When GaInN4Sc2 [P3m1, No. 156] (uniaxial [0001] strain of +0.8%) is calculated with r2SCAN, the mean transverse strain ε_trans is -0.266 %.

We ran HSE06 on Cd2S2Te3Zn3 [R3m, No. 160] ((0001) biaxial strain, ε = +1.6%) and found that its strain perpendicular to the (0001) plane is -1.035 %.

When MoNi2Al [P4/mmm] (+1.5% shear strain between [110] and [001]) is calculated with LDA (VWN)+SOC, the DOS near EF (about ±0.2 eV) is 0.773 states/eV per atom and the mean Fermi velocity ⟨vF⟩ is 3.824 10⁵ m/s.

We ran PBEsol on Cl2CuRb [C2/m, No. 12] and found that its ε(0) is 3.

When CoSSb [P213, No. 198] is calculated with DD-r²SCANH, the computed E_gap is 1.1 eV. As measured, CoSSb (Pbca) has a band gap of 0.62 eV (single crystal, 10 K, absorption edge in optical conductivity).

We ran rVV10 on FTl [P4/nmm, No. 129] (2 GPa) (remark: without LO-TO splitting) and found that its maximum zone-center phonon frequency (no LO-TO splitting) is 213 cm^-1.

When GeRu5 [P-3m1, No. 164] is calculated with HSE06, the E_f is 0.2 eV/atom.

We ran r2SCAN on La2LuAlO6 [P21/c] and found that its hole effective mass (harmonic mean over directions) is 1.465 m₀.

When ordered CaSe0.5Te0.5 [P-6m2, No. 187] is calculated with r2SCAN, the cell volume per atom is 36 Å³ per atom.

We ran PBEsol on CuIr3 [Cmmm, No. 65] and found that its distance from Cu to its farthest first-shell neighbor is 2.685 Å.

We ran v2-sregTM on TiIrCu [Cmcm] and found that its DOS near EF (about ±0.2 eV) is 0.360 states/eV per atom.

When As2BaLi4 [R-3m, No. 166] is calculated with r2SCAN, the cell volume per atom is 21 Å³ per atom.

When cubic TiS2 [Fd-3m] (+2.25% shear strain between [110] and [001]) is calculated with GFN1-xTB (tight binding) (remark: without LO-TO splitting), the maximum zone-center phonon frequency (no LO-TO splitting) is 336 cm^-1.

When ordered Sn0.5Ge0.5O2 [I41md, No. 109] is calculated with r2SCAN, the lowest zone-center optical phonon frequency (negative if imaginary) is 130.8 cm^-1, the mean κ_lat (T = 300 K) is 17.57 W/mK, the κL perpendicular to c at room temperature is 14.21 W/mK, the lattice thermal conductivity in the c direction at room temperature is 24.31 W/mK and the orientation-averaged phonon thermal conductivity at room temperature for isotopically pure material is 18.06 W/mK.

We ran r2SCAN on CoN2Ti4Zn [Amm2, No. 38] and found that its DOS near EF (about ±0.2 eV) is 0.567 states/eV per atom.

When AlB2-type B2V is calculated with HSE06, the DOS near EF (about ±0.4 eV) is 0.295 states/eV per atom.

We ran HISS on ordered Sc0.8Ga0.2N [C2/m, No. 12] and found that its computed E_gap is 2.0 eV.

We ran evGW0@r²SCAN on ordered Mg0.5Zn0.5O [R3m, No. 160] ((10-10) biaxial strain, ε = +3.6%) and found that its computed E_gap is 3.7 eV. Experiment gives Mg0.5Zn0.5O (alloy) a band gap of 4.5 eV (film).

When HgRb2SnTe4 [I-42m, No. 121] is calculated with PBEsol, the elastic modulus C33 is 40.90 GPa, the elastic modulus C44 is 5.37 GPa, the ν (Hill average) is 0.297, the longitudinal sound speed in the polycrystalline material is 2.190 km s⁻¹, the shear sound speed (polycrystalline) is 1.176 km s⁻¹ and the θD^el is 119.3 K.

We ran LDA on ordered Ge0.5Si4.5C [Pmm2, No. 25] (uniaxial [100] strain of +1.6%) and found that its DOS near EF (about ±0.4 eV) is 0.064 states/eV per atom.

We ran PBEsol on ScCdAg2 [P4mm] and found that its elastic modulus C13 is 81.44 GPa, its elastic modulus C33 is 111.7 GPa, its elastic modulus C44 is 53.03 GPa, its orientationally averaged unscreened plasma frequency is 4.622 eV, its basal-plane Drude plasma energy ħω_p is 4.561 eV and its unscreened plasma frequency along c is 4.740 eV.

When CuLuSe2 [P3m1] is calculated with PET-MAD-S 1.6 (machine-learned potential) (remark: without LO-TO splitting), the maximum zone-center phonon frequency (no LO-TO splitting) is 231 cm^-1.

When Bi2O6SnSr [R3, No. 146] (4 GPa) is calculated with PBEsol, the ε(0) is 31.

When Zn4TeSe3 [P-43m] is calculated with PBEsol, the longitudinal sound speed in the polycrystalline material is 4.206 km s⁻¹, the shear sound speed (polycrystalline) is 2.232 km s⁻¹ and the θD^el is 258.5 K.